Calculated properties

VZr<sub>2</sub>HfO<sub>8</sub> (No. 25) by PET-OMat-S (machine-learned potential) → volume 11.0 Å³/atom
Ga<sub>3</sub>Sc<sub>4</sub>BN<sub>8</sub> (No. 6), at a pressure of 1.5 GPa by HSE06 → theoretical band gap 2.90 eV
MgTe<sub>3</sub> (No. 113) by r2SCAN (remark: doubtful) → static permittivity 18.4
InS, sheet, +1.6% uniaxial strain in its plane, at right angles to a shortest lattice vector by PET-MAD-S 1.6 (machine-learned potential) → energy relative to the unstrained cell 1.472 meV/atom, uniaxial stress, positive in tension 0.890 N/m
Al<sub>4</sub>P<sub>3</sub>As (No. 38), under biaxial strain of -1% in the (001) plane by GW (G₀W₀@PBE) (remark: doubtful: the step to a band edge, which was taken from another method's bands, may not hold here) → theoretical band gap 1.98 eV
NaNbSe2 (P63/mmc) by PBE → density 5.480 g/cm³, mean distance to the nearest neighbour 2.716 Å, lattice constant a 3.573 Å, lattice constant c 15.01 Å, mean distance from the Se site to its 7 nearest neighbours 2.865 Å; vs lab value: a = 3.476, c = 15.366 Å (diffraction)
Cd<sub>4</sub>N (No. 221) by PW91 → volume 20.6 Å³/atom
PbScPI<sub>2</sub> (No. 187) by r²SCAN+rVV10 → mean electron mass 0.89 m_e
MnCdTe<sub>2</sub> (No. 164) by PET-OMat-S (machine-learned potential) → volume 26.8 Å³/atom
Y2In3N5 (I4/mmm) by rSCAN → mean electron mass 0.16 m_e
W<sub>4</sub>Se<sub>7</sub>Te (No. 156), +3% (0001) biaxial strain, out-of-plane dimension fixed by PBE0@PBE → theoretical band gap 1.57 eV
Li<sub>2</sub>Si<sub>2</sub>O<sub>5</sub> (No. 37) by PBE → energy of formation -2.65 eV/atom; vs lab value: formation enthalpy -2560 kJ/mol (powder, 298.15 K, hydrofluoric acid solution calorimetry)
Ga<sub>3</sub>In<sub>2</sub>P<sub>2</sub>As<sub>3</sub> (No. 44) by PBEsol → theoretical smallest direct gap 0.270 eV
V<sub>2</sub>ZnO<sub>6</sub> (No. 5), +2.25% (001) biaxial strain, out-of-plane dimension fixed by r2SCAN → hole mass (harmonic mean over directions) 2.369 m_e
Sr3La3Ga2O10 (Fmm2) by PBEsol → density 6.301 g/cm³, mean distance to the nearest neighbour 2.083 Å, lattice constant a 9.346 Å, lattice constant b 11.29 Å, lattice constant c 9.782 Å, mean distance from the Sr site to its 8 nearest neighbours 2.587 Å
Pb3Si3N8 (Pm) by PET-OMat-S (machine-learned potential) → energy of formation 0.12 eV/atom
ScGaSi<sub>2</sub>O<sub>7</sub> (No. 5) by PBEsol → energy of formation -2.84 eV/atom
InGa2Al3N6 (Cm), -2.4% biaxial strain in the (010) plane by PBE+D3 → mean electron mass 0.24 m_e
MoTa<sub>2</sub>HfC<sub>4</sub> (No. 160), under uniaxial strain of -3% in the [1-100] direction by WC → density of states within about 0.2 eV of the Fermi level 0.312 states/eV per atom
ScBN<sub>2</sub> (No. 123) by SCAN (remark: doubtful) → density of states within about 0.2 eV of the Fermi level 0.152 states/eV per atom
high quartz (SiO<sub>2</sub>) by MACE-MPA-0 (machine-learned potential) → energy relative to the P6322 structure 8.96 meV/atom
CaYScTe2Se2 (P2/m) by PBE (remark: doubtful: it includes the strain energy of another functional's geometry) → energy of formation -1.62 eV/atom
NbRh (Pmma) by PBEsol → density of states within about 0.2 eV of the Fermi level 1.022 states/eV per atom, mean Fermi velocity 4.029 10⁵ m/s
NbTaLi<sub>2</sub>O<sub>6</sub> (No. 148), under uniaxial strain of -3.6% in the [0001] direction by SevenNet-0 (machine-learned potential) → energy relative to the unstrained cell 7.840 meV/atom, uniaxial stress, positive in tension -6.158 GPa